First-principles data

According to HSEsol, intermetallic Sr2AuAl (Amm2, #38) has a volume of 31.2 Å³/atom.
According to DFT (r2SCAN), intermetallic SrCuBi (P-6m2, #187) has a lattice constant a of 4.579 Å, a lattice constant c of 4.639 Å, a density of 7.100 g/cm³ and a mean distance to the nearest neighbour of 2.935 Å.
According to hybrid DFT (HSE06), the barium copper aluminum fluoride BaCuAlF6 (P312, #149) (under 1.5 GPa) has a volume of 15.1 Å³/atom.
At the DFT-PBEsol level, the magnesium molybdenum fluoride MgMoF6 (P-31c, #163) shows a density of states within about 0.4 eV of the Fermi level of 0.511 states/eV per atom, a spin polarisation near the Fermi level of 99.99 %, a shear modulus (Hill average) of 25.89 GPa, a Young's modulus (Hill average) of 59.41 GPa, an elastic constant C11 of 44.87 GPa and an elastic constant C12 of 7.62 GPa.
At the rev-vdW-DF2 level, GaB3N4 (Imm2) (at 6 GPa) (remark: doubtful) shows a hole mass (harmonic mean over directions) of 0.764 m_e.
At the PET-OMat-S (machine-learned potential) level, the magnesium mercury zinc selenide MgHg2ZnSe4 (R3m, #160) shows a shear modulus (Hill average) of 16.84 GPa, a Young's modulus (Hill average) of 44.92 GPa, an elastic constant C11 of 71.10 GPa, an elastic constant C12 of 33.19 GPa, an elastic constant C13 of 29.44 GPa and an elastic constant C33 of 79.05 GPa.
At the rVV10 level, C6H8Cl6Cu2N4 (P-1) (-1.6% biaxial strain in the (001) plane) (remark: not the ground state) shows a largest spin moment on one atom of 0.519 μB, an energy relative to the unstrained cell of 1.013 meV/atom and a mean in-plane stress, positive in tension of -0.681 GPa.
According to MACE-MPA-0 (machine-learned potential), intermetallic Ti2VSn (Cmcm, #63) has a shear modulus (Hill average) of 48.36 GPa, a Young's modulus (Hill average) of 127.1 GPa, a Poisson's ratio (Hill average) of 0.314, a longitudinal speed of sound in a polycrystal of 5.229 km/s, a transverse speed of sound in a polycrystal of 2.725 km/s and an elastic Debye temperature of 353.6 K.
According to PET-OMAD-S (machine-learned potential), Ti2TaSiGe5 (C2, #5) has a formation energy of -0.48 eV/atom.
At the HSE12s level, intermetallic Ta8Cr (I4/mmm, #139) shows a calculated band gap of 0.00 eV.
According to DFT-PBEsol, GeI2 (germanium diiodide) (P63mc, #186) (constrained to the GeAt2 lattice) has a mean electron effective mass of 0.30 m_e.
According to DFT (LDA), Pb2CoPO6 (Fm-3m) has a calculated band gap of 0.00 eV.
At the r²SCAN+rVV10 level, HfSnPt2Se8 (P2/m) (-1.5% biaxial strain in the (001) plane) shows a longest distance from Sn to its first shell of neighbours of 2.682 Å and a strain normal to the (001) plane of 1.730 %.
According to hybrid DFT (HSE06), the beryllium arsenide BeAs2 (C2/c, #15) (under 8 GPa) (remark: doubtful) has a mean electron effective mass of 0.36 m_e.
According to PET-OMAD-S (machine-learned potential), BaYAgTe3 (Cmcm) has a bulk modulus of 36 GPa.
According to DFT (r2SCAN), Eu2SnSeTe2 (Immm) has a largest spin moment on one atom of 6.541 μB.
According to PET-OMAD-S (machine-learned potential), intermetallic K2Pd (P6/mmm, #191) has a bulk modulus of 13 GPa.
According to vdW-DF-cx, CrO2 (chromium dioxide) (R3m, #160) has a bulk modulus of 107 GPa. In experiments on CrO2 (P42/mnm), the bulk modulus is 235 GPa (powder, high-pressure X-ray diffraction).
At the SevenNet-0 (machine-learned potential) level, the nickel zinc oxide NiZn2O4 (Imma, #74) (-1.5% equibiaxial strain in (010)) shows a volume of 10.4 Å³/atom.
At the DFT-PBEsol level, the aluminum scandium indium nitride AlSc2InN4 (P2/m, #10) (remark: doubtful) shows a hole mass (harmonic mean over directions) of 0.460 m_e.
According to DFT-PBEsol, IrNi3Cu2 (P-3m1) has a bulk modulus of 228 GPa.
According to mBEEF, the hafnium zirconium niobium sulfide HfZr2NbS8 (I4/mmm, #139) (remark: doubtful: it includes the strain energy of another functional's geometry) has a formation energy of -1.12 eV/atom.
According to DFT-PBEsol, the bismuth tin antimonide Bi2Sn3Sb6 (R3m, #160) has a volume of 29.8 Å³/atom.
At the DFT (r2SCAN) level, Mn4GaPb3 (R3) shows a density of 9.080 g/cm³, a mean distance to the nearest neighbour of 2.736 Å, a lattice constant a of 7.837 Å, a lattice constant c of 9.398 Å and a mean distance from the Pb site to its 13 nearest neighbours of 3.190 Å.
According to hybrid DFT (HSE06), intermetallic Fe2Pd3Ni3 (Pmmm, #47) (-3% equibiaxial strain in (001)) has a net magnetic moment of 1.29 μB/atom.
According to DFT (r2SCAN), Cs2CeI6 (Fm-3m) has a formation energy of -1.76 eV/atom.
According to DFT-PBEsol, the magnesium beryllium cadmium telluride Mg2BeCd3Te6 (P3m1, #156) (-1% equibiaxial strain in (0001)) has a mean electron effective mass of 0.11 m_e.
At the r²SCAN+D3(BJ) level, YbBr2 (ytterbium(II) bromide) (P-3m1, #164) shows a mean electron effective mass of 0.62 m_e.
According to PBEsol+SOC, Nd2AlNO3 (I4mm) has a largest spin moment on one atom of 2.823 μB and a largest orbital moment on one atom, in size of 1.993 μB.
According to optB88-vdW, Ba4Cu2Au (P1) (Cm order) has a density of states within about 0.4 eV of the Fermi level of 0.701 states/eV per atom.
According to DFT (r2SCAN), CoRu5Sn6 (C2/m) has a longitudinal speed of sound in a polycrystal of 4.970 km/s, a transverse speed of sound in a polycrystal of 2.558 km/s and an elastic Debye temperature of 317.4 K.
At the LAK level, the barium silver silicide BaAg2Si (P63/mmc, #194) shows a density of states within about 0.2 eV of the Fermi level of 0.399 states/eV per atom.